First-principles data

According to DFT-PBEsol, ruthenium aluminum germanide (Ru12Al2Ge) (I4/m) has an average volume per atom of 13.5 A^3/atom.
At the DFT (LDA) level, UPtGa5 intermetallic (P4/mmm) shows an average volume per atom of 17.2 A^3/atom.
At the DFT-r2SCAN level, YSi2 (Cmcm) shows an average volume per atom of 20.2 A^3/atom. Experimentally, YSi2 (P6/mmm) has a volume of 17.71 Å³/atom (diffraction).
At the r²SCAN+D3(BJ) level, C18H4F4N4S4 (P-1) (at 4.5 GPa) shows an average volume per atom of 10.1 A^3/atom. Experiment gives C18H4F4N4S4 (P-1) at ambient pressure a volume of 12.15 Å³/atom (93 K, diffraction).
At the DFT-PBEsol level, cubic BaZrO3 (Pm-3m) (-3% biaxial strain in the (110) plane) shows an average volume per atom of 14.0 A^3/atom. When unstrained BaZrO3 (Pm-3m) is measured, the volume is 14.73 Å³/atom (diffraction).
According to rVV10, C6H9BF3NO (P2_1/c) has an average volume per atom of 8.9 A^3/atom. As measured, it has a volume of 9.22 Å³/atom (98 K, diffraction).
According to DFT-HSE06, AgAu2In intermetallic (Cmc2_1) has an average volume per atom of 18.8 A^3/atom.
At the DFT-r2SCAN level, silver copper tin selenide (AgCu2SnSe4) (I-42m) shows an average volume per atom of 23.9 A^3/atom.
At the DFT-HSE06 level, beryllium mercury zinc sulfide (Be3HgZn3S7) (R3m) shows an average volume per atom of 18.2 A^3/atom.
At the DFT-HSE06 level, Nb5Cu (P4/mmm) shows an average volume per atom of 16.9 A^3/atom.
At the DFT-r2SCAN level, pyrite-type tin(IV) oxide shows an average volume per atom of 11.1 A^3/atom. Measurements on SnO2 (P42/mnm) find a volume of 11.91 Å³/atom (diffraction).
According to SCAN, Mg2PbZnTe4 (Pm) has an average volume per atom of 33.6 A^3/atom.